Calculated properties

PtSn4 [Ccce], +0.5% biaxial strain in the (001) plane
functional: r²SCAN
V/N: 24.1 Å3/atom
expt.: unstrained PtSn4 (Ccce): volume 23.39 Å³/atom (diffraction)

Cd1 Se2 Te2 Zn3 [Pm], under biaxial strain of -2.4% in the (001) plane
functional: SevenNet-0 (machine-learned potential)
V/N: 27.2 Å3/atom

Al8 Co1 Cu1 Rh2 Ru4 [Cmmm]
functional: vdW-DF-C09
V/N: 13.2 Å3/atom

Hf1 O6 Sr2 Ti1 [I4/m], under biaxial strain of +0.75% in the (001) plane
functional: MACE-MPA-0+D3(BJ) (machine-learned potential)
V/N: 13.0 Å3/atom

hafnium oxide [Pbcn]
functional: r²SCAN
V/N: 12.3 Å3/atom
expt.: HfO2 (P21/c): volume 11.53 Å³/atom (diffraction)

Pb1 Se2 Ta1 [P-6m2], uniaxial strain ∥ [11-20]: -3%
functional: GGA-PBEsol
V/N: 23.2 Å3/atom
expt.: unstrained Pb1 Se2 Ta1 (P-6m2): volume 23.96 Å³/atom (diffraction)

Hf1 O8 Sn3 [P2/m]
functional: PET-MAD-S 1.6 (machine-learned potential)
V/N: 12.2 Å3/atom

LiCuZr4S8 [F-43m]
functional: GFN1-xTB (tight binding)
V/N: 20.3 Å3/atom

Pb1 Se1 Sn2 Te2 [P-3m1]
functional: PET-OMAD-S (machine-learned potential)
V/N: 30.1 Å3/atom

NbSi5C6 [P3m1]
functional: GGA-PBEsol
V/N: 10.9 Å3/atom

Ga1 H2 La1 Te2 [Pmm2]
functional: PET-MAD-S 1.6 (machine-learned potential)
V/N: 22.3 Å3/atom

Pt7 Sb1 [Fm-3m]
functional: GFN1-xTB (tight binding)
V/N: 15.8 Å3/atom

Ag1 Al1 Co1 [R3m]
functional: EAM (force field)
remark: doubtful: it relaxed to a cell whose proportions differ from the given one's by over 8%
V/N: 14.9 Å3/atom

AuCu2AsS4 [P-42m]
functional: GGA-PBEsol
V/N: 19.1 Å3/atom

Sn2Si [Imma], +1% uniaxial strain along [010]
functional: vdW-DF
V/N: 32.8 Å3/atom

Si2CGe [I-42d], -1% biaxial strain in the (001) plane
functional: GFN1-xTB (tight binding)
V/N: 15.9 Å3/atom

ordered Hf0.4Zr0.6O2 [I4/mmm], under biaxial strain of +0.75% in the (001) plane
functional: SevenNet-l3i5 (machine-learned potential)
V/N: 11.3 Å3/atom

cubic PbHfO3 [Pm-3m], at 4 GPa, started as Pmmm
functional: GGA-PBEsol
V/N: 13.6 Å3/atom
expt.: PbHfO3 (Pbam) at ambient pressure: volume 13.97 Å³/atom (diffraction)

NbWO5 [Amm2]
functional: WC
V/N: 13.6 Å3/atom

O5 Ti1 W1 [Pmn21], uniaxial strain ∥ [010]: -2%
functional: PET-OMAD-S (machine-learned potential)
V/N: 12.9 Å3/atom

Nb1 S4 Sn1 [P-3m1]
functional: r2SCAN+D3(BJ)
V/N: 21.1 Å3/atom

As1 Ba1 Fe2 P1 [I4mm]
functional: MACE-MPA-0 (machine-learned potential)
V/N: 18.8 Å3/atom

S2 W1 Zr1 [Pmm2], uniaxial strain ∥ [010]: -2%
functional: GFN1-xTB (tight binding)
remark: doubtful: it relaxed to a cell whose proportions differ from the given one's by over 8%
V/N: 18.4 Å3/atom

Ge2ZrTiO6 [Fm-3m]
functional: GGA-PBEsol
V/N: 12.4 Å3/atom

Fe1 Ni1 [R-3m], under biaxial strain of -0.8% in the (0001) plane
functional: GGA-PBE
V/N: 11.2 Å3/atom
expt.: unstrained Fe1 Ni1 (P4/mmm): volume 11.49 Å³/atom (diffraction)

LaNi3Pb2 [P6/mmm], at 3 GPa
functional: GGA-PBE
V/N: 19.7 Å3/atom

BiNiO3 [R3c]
functional: GGA-PBE
V/N: 11.8 Å3/atom

ordered Sn0.75Si0.25 [P3m1]
functional: GGA-PBEsol
V/N: 30.7 Å3/atom

Ru [Im-3m]
functional: GGA-PBEsol
V/N: 13.7 Å3/atom
expt.: Ru (P63/mmc): volume 13.57 Å³/atom (diffraction)

Ag1 Na2 Nb1 O4 [P-6m2]
functional: MACE-MPA-0 (machine-learned potential)
V/N: 14.5 Å3/atom

LiMgAs [Pnma]
functional: PET-OMAD-S (machine-learned potential)
V/N: 19.5 Å3/atom

Hf1 O8 Ti1 V2 [P2]
functional: GGA-PBE
V/N: 12.0 Å3/atom